MS2 gives sulvanite copper niobium selenide a unit cell dimension a of 5.616 angstrom. In experiments on it, a = 5.654 Å (powder).
revPBE predicts that EuGe2-type strontium digermanide has a unit cell dimension a of 4.201 angstrom and a lattice constant c of 5.244 angstrom. Measurements on SrGe2 (P-3m1) find a = 4.104, c = 5.165 Å (diffraction).
optB86b-vdW gives Ag2NbS8P2 [Pnma] a unit cell dimension a of 12.160 angstrom, a lattice constant b of 26.658 angstrom and a lattice constant c of 6.750 angstrom. In the lab, it shows a = 12.219, b = 26.372, c = 6.752 Å (diffraction, on the paper's own axes).
vdW-DF3-opt2 gives 9R-barium ruthenium trioxide [R-3m] a unit cell dimension a of 5.725 angstrom and a lattice constant c of 21.608 angstrom. Experiment gives it a = 5.755, c = 21.621 Å (diffraction).
PBE+D3 gives monoclinic digallium trisulfide [Cc] a unit cell dimension a of 11.095 angstrom, a lattice constant b of 6.392 angstrom, a lattice constant c of 7.030 angstrom and a β angle of 121.01 degrees. When it is measured, a = 11.121, b = 6.409, c = 7.012 Å (powder, synchrotron X-ray diffraction, on the paper's own axes).
PBE+D3 gives GaTb4SbS9 [Aea2] a unit cell dimension a of 13.441 angstrom, a lattice constant b of 13.730 angstrom and a lattice constant c of 13.943 angstrom. When it is measured, a = 13.53, b = 13.85, c = 14.05 Å (293 K, diffraction, on the paper's own axes).
r²SCAN0 predicts that LiFePO4 [Pnma] has a unit cell dimension a of 10.254 angstrom, a lattice constant b of 5.971 angstrom and a lattice constant c of 4.653 angstrom. Experimentally, it has a = 10.322, b = 6.003, c = 4.686 Å (olivine, Pnma setting, powder XRD refinement, on the paper's own axes).
r²SCANh predicts that Mn3O4 (trimanganese tetroxide) [I41/amd] has a unit cell dimension a of 5.743 angstrom and a lattice constant c of 9.440 angstrom. Experimentally, it has a = 5.769, c = 9.46 Å (295 K, diffraction).
HSE06+D3 predicts that EuK2SiSe5 [P21/c] has a unit cell dimension a of 11.474 angstrom, a lattice constant b of 9.656 angstrom, a lattice constant c of 8.735 angstrom and a β angle of 91.86 degrees.
r²SCAN0 predicts that double perovskite EuBa2SbO6 has a unit cell dimension a of 8.463 angstrom. Measurements on it find a = 8.489 Å.
HSE06+D3 gives beta-manganese monosulfide a unit cell dimension a of 5.527 angstrom. In experiments on it, a = 5.611 Å (sphalerite, 298 K, X-ray diffraction).
BLYP gives zinc-blende ZnS a unit cell dimension a of 5.542 angstrom. When ZnS (F-43m) is measured, a = 5.409 Å (sphalerite (zinc blende)).
DFT-LDA gives double perovskite barium yttrium tantalate [Fm-3m] a unit cell dimension a of 8.341 angstrom. As measured, it has a = 8.42 Å (laboratory powder X-ray diffraction).
AM05 predicts that celestite (strontium sulphate) has a unit cell dimension a of 8.382 angstrom, a lattice constant b of 5.394 angstrom and a lattice constant c of 6.904 angstrom. In the lab, it shows a = 8.36, b = 5.352, c = 6.858 Å (diffraction, on the paper's own axes).
r²SCAN gives half-Heusler titanium cobalt antimonide a unit cell dimension a of 5.853 angstrom. In experiments on TiCoSb (F-43m), a = 5.872 Å (MgAgAs type (half-Heusler)).
B3LYP gives chalcopyrite zinc silicon diarsenide a unit cell dimension a of 5.704 angstrom and a lattice constant c of 11.097 angstrom. Experiment gives ZnSiAs2 (I-42d) a = 5.61, c = 10.88 Å (chalcopyrite, 298 K).
r²SCAN+D3 gives rock-salt strontium monoxide [Fm-3m] a unit cell dimension a of 5.139 angstrom. As measured, it has a = 5.14 Å (rock salt, 298 K).
optB88-vdW gives rock-salt calcium monoselenide a unit cell dimension a of 5.918 angstrom. When CaSe (Fm-3m) is measured, a = 5.91 Å (rocksalt).
BEEF-vdW predicts that rhombohedral SbI3 [R-3] has a unit cell dimension a of 7.779 angstrom and a lattice constant c of 22.387 angstrom. In the lab, it shows a = 7.485, c = 20.93 Å (trigonal (red), AsI3 type, 298 K, X-ray powder diffraction).
revTPSS gives B1 cerium(III) nitride a unit cell dimension a of 5.027 angstrom. Experiment gives CeN (Fm-3m) a = 5.01 Å (NaCl type, structure type probable).
r²SCAN+D4 predicts that rutile-type manganous fluoride has a unit cell dimension a of 4.854 angstrom and a lattice constant c of 3.290 angstrom. Experiment gives it a = 4.87, c = 3.3 Å (rutile).
r²SCAN+D4 predicts that Ag2KSbS4 [I-42m] has a unit cell dimension a of 6.857 angstrom and a lattice constant c of 8.441 angstrom. In experiments on Ag2KSbS4 (I-42m), a = 6.886, c = 8.438 Å (diffraction).
revPBE predicts that topaz-OH (Al2SiO6H2) [Pnma] has a unit cell dimension a of 9.097 angstrom, a lattice constant b of 8.713 angstrom and a lattice constant c of 4.757 angstrom.
r²SCAN+D4 predicts that Cu2ZnGeSe4 (CZGeSe) [I-4] has a unit cell dimension a of 5.576 angstrom and a lattice constant c of 11.063 angstrom. When it is measured, a = 5.607, c = 11.04 Å (powder XRD).